Simulation summary

Q: What does DFT (PBEsol) give for NbP (I4_1md)?
A: The K0 is 203 GPa.
When NbP (I41md) is measured, the bulk modulus is 207 GPa (synchrotron XRD in a diamond anvil cell).

Task: estimate the DFT (PBEsol) result for B2 ScMg (Pm-3m).
Answer: K0 52 GPa